Calculated properties

formula, space group, system, method, result, expt.
NASICON-type CaTi4P6O24, -, +1.5% uniaxial strain parallel to [0001], PBEsol, lattice parameter a 8.407 Å; unit-cell parameter c 22.25 Å; D_calc 2.931 g/cm^3; mean nearest-neighbour (NN) spacing 1.604 Å; shortest bond length from Ca to its first coordination sphere 2.438 Å; maximum first-shell bond length around calcium 2.438 Å, "unstrained CaTi4P6O24 (NaSiCON type, R-3): a = 8.375, c = 22.061 Å"
Ba2YTaF12, C222, -1% uniaxial strain parallel to [010], GLLB-SC, calculated band gap E_g 8.32 eV, -
Cd3SSeTe, P3m1, -, PBE, C44 12.47 GPa; polycrystalline Poisson's ratio ν (Hill average) 0.351; polycrystalline longitudinal sound velocity 3.445 km/s; transverse wave speed c_T in a polycrystalline solid 1.650 km/s; Debye characteristic temperature from elastic data 176.7 K, -
FeCoPt3Ni3, P-4m2, -, SevenNet-l3i5 (machine-learned potential), volume per atom 12.7 Å^3/atom, -
D0a NbNi3, -, (001)-plane biaxial strain: -0.75%, PBEsol, maximum first-shell bond length around nickel 2.690 Å; relative change in the (001) interplanar spacing 0.695 %, -
Ge3C5, Cm, at 3 GPa, rev-vdW-DF2, maximum first-shell bond length around carbon 1.759 Å; ΔV/V_0 -5.083 %, -
rocksalt sodium iodide, -, (110)-plane biaxial strain: +1.6%, PBEsol, D_calc 3.738 g/cm^3; mean nearest-neighbour (NN) spacing 3.203 Å; shortest bond length from Na to its first coordination sphere 3.203 Å; maximum first-shell bond length around sodium 3.247 Å; relative change in the (110) interplanar spacing -1.216 %, unstrained NaI (Fm-3m): density = 3.67 g/cm³ (nominal density)
GaAl3N4, P-43m, -, r2SCAN, calculated band gap E_g 4.00 eV, "Al0.75Ga0.25N (alloy, wurtzite, P63mc): band gap = 5.25 eV (film, 300 K, deep-UV photoluminescence)"